Computed values

According to DFT-r2SCAN, Li2GdAlS4 (#121) has a largest atomic moment of 7.01 μB, a magnetisation of 0.00 T and a lead of parallel spins over the best other order of -3.3 meV per magnetic atom.
At the DFT-r2SCAN level, cobalt diboride (#62) shows a largest atomic moment of 0.83 μB, a magnetisation of 0.47 T, a size of the spin polarisation at Fermi level of 12 % and a lead of parallel spins over the best other order of 12 meV per magnetic atom.
At the DFT-r2SCAN level, Sc3Co2NiC3 (#40) shows a largest atomic moment of 1.40 μB, a magnetisation of 0.05 T, a size of the spin polarisation at Fermi level of 15 % and a lead of parallel spins over the best other order of -43 meV per magnetic atom.
According to r2SCAN+U, Li3MnTaO5 (#2) has a largest atomic moment of 4.17 μB, a magnetisation of 0.00 T and a lead of parallel spins over the best other order of -18.6 meV per magnetic atom.
According to r2SCAN+U, Ba2LuWO6 (R-3m) has a largest atomic moment of 0.44 μB and a magnetisation of 0.00 T.
According to r2SCAN+rVV10, NiAs-type chromium monoselenide has a largest atomic moment of 3.69 μB, a magnetisation of 1.23 T and a size of the spin polarisation at Fermi level of 100 %. As measured, CrSe (P63/mmc) has an ordered moment of 2.9 μB (powder, for Cr, in the basal plane, neutron diffraction).
According to DFT-r2SCAN, SrRuSbO6 (#162) has a largest atomic moment of 1.41 μB, a magnetisation of 0.00 T and a lead of parallel spins over the best other order of -230 meV per magnetic atom.
According to r2SCAN+U, KFeAsO4 (#148) has a largest atomic moment of 3.47 μB, a magnetisation of 0.00 T and a lead of parallel spins over the best other order of -5 meV per magnetic atom.
At the DFT-PBEsol level, KVO2 (#122) shows a largest atomic moment of 1.37 μB, a magnetisation of 0.38 T, a size of the spin polarisation at Fermi level of 99 % and a lead of parallel spins over the best other order of 51 meV per magnetic atom.
According to DFT-r2SCAN, LaPa2Zn9 (#166) (remark: the magnetic order is undecided) has a largest atomic moment of 0.62 μB, a magnetisation of 0.08 T, a size of the spin polarisation at Fermi level of 20 % and a lead of parallel spins over the best other order of 0.0 meV per magnetic atom.
According to r2SCAN+U, LiCrCl2F (Pmmm) has a largest atomic moment of 3.48 μB, a magnetisation of 0.00 T and a lead of parallel spins over the best other order of -52 meV per magnetic atom.
At the r2SCAN+rVV10 level, CuZn(OH)4 (#6) shows a largest atomic moment of 0.69 μB, a magnetisation of 0.00 T and a lead of parallel spins over the best other order of -4 meV per magnetic atom.
At the DFT-r2SCAN level, sodium chromium oxide (#227) shows a largest atomic moment of 2.43 μB, a magnetisation of 0.00 T and a lead of parallel spins over the best other order of -12 meV per magnetic atom.
According to DFT-r2SCAN, MnBi4 (#65) has a largest atomic moment of 4.06 μB, a magnetisation of 0.00 T, a size of the spin polarisation at Fermi level of 0.0 % and a lead of parallel spins over the best other order of -94.2 meV per magnetic atom.
According to DFT-r2SCAN, MnAl2 (#139) has a largest atomic moment of 3.00 μB, a magnetisation of 0.79 T, a size of the spin polarisation at Fermi level of 16 % and a lead of parallel spins over the best other order of 84.3 meV per magnetic atom.
At the DFT-r2SCAN level, Ca9Mn7Tc16O48 (#146) shows a largest atomic moment of 4.12 μB, a magnetisation of 0.45 T and a lead of parallel spins over the best other order of -199.7 meV per magnetic atom.
At the r2SCAN+U level, CrVO3 (#148) shows a largest atomic moment of 2.41 μB, a magnetisation of 0.00 T and a lead of parallel spins over the best other order of -21.8 meV per magnetic atom.
According to DFT-PBEsol, TiV2S4 (#12) (remark: the magnetic order is undecided) has a largest atomic moment of 0.45 μB, a magnetisation of 0.09 T, a size of the spin polarisation at Fermi level of 5 % and a lead of parallel spins over the best other order of 3 meV per magnetic atom.
According to r2SCAN+U, NaFeIr2O8 (#15) has a largest atomic moment of 3.83 μB, a magnetisation of 0.00 T and a lead of parallel spins over the best other order of -70 meV per magnetic atom.
According to r2SCAN+U, WO2 (P42/mnm) has a largest atomic moment of 1.01 μB, a magnetisation of 0.67 T, a size of the spin polarisation at Fermi level of 100 % and a lead of parallel spins over the best other order of 19 meV per magnetic atom.
According to r2SCAN+U, bismuth chromite (#148) has a largest atomic moment of 2.41 μB, a magnetisation of 0.00 T and a lead of parallel spins over the best other order of -12 meV per magnetic atom. As measured, BiCrO3 (C2/c) has a saturation moment per atom of 0.01 μB (in a saturating field, approximate weak net moment of antiferromagnet, below 120 K). As measured, BiCrO3 (monoclinic distorted perovskite, C2/c) has an ordered moment of 2.55 μB (powder, for Cr, neutron diffraction).
According to DFT-r2SCAN, YbAl2O4Cl (#123) has a largest atomic moment of 0.88 μB, a magnetisation of 0.00 T and a lead of parallel spins over the best other order of -4 meV per magnetic atom.
At the r2SCAN+U level, Rb7Fe2F11 (#139) (remark: the magnetic order is undecided) shows a largest atomic moment of 3.45 μB and a magnetisation of 0.00 T.
According to r2SCAN+rVV10, Cs2CrAs2 (#72) (remark: the magnetic order is undecided) has a largest atomic moment of 2.65 μB, a magnetisation of 0.13 T, a size of the spin polarisation at Fermi level of 100 % and a lead of parallel spins over the best other order of 3.6 meV per magnetic atom.